C6H21BN3P (Cc): calculated and measured properties

### Volume
| source | value | notes |
|---|---|---|
| rVV10 | 8.124 Å³/atom | calculated |
| r²SCAN+rVV10 | 8.08 Å³/atom | calculated |
| r²SCAN+D3(BJ) | 7.92 Å³/atom | calculated |
| HSE06+D3(BJ) | 8.06 Å³/atom | calculated |
| optPBE-vdW | 8.461 Å³/atom | calculated |
| PET-OMAD-S+D3(BJ) (machine-learned potential) | 7.901 Å³/atom | calculated |
| expt. | 8.66 Å³/atom | 158 K, diffraction |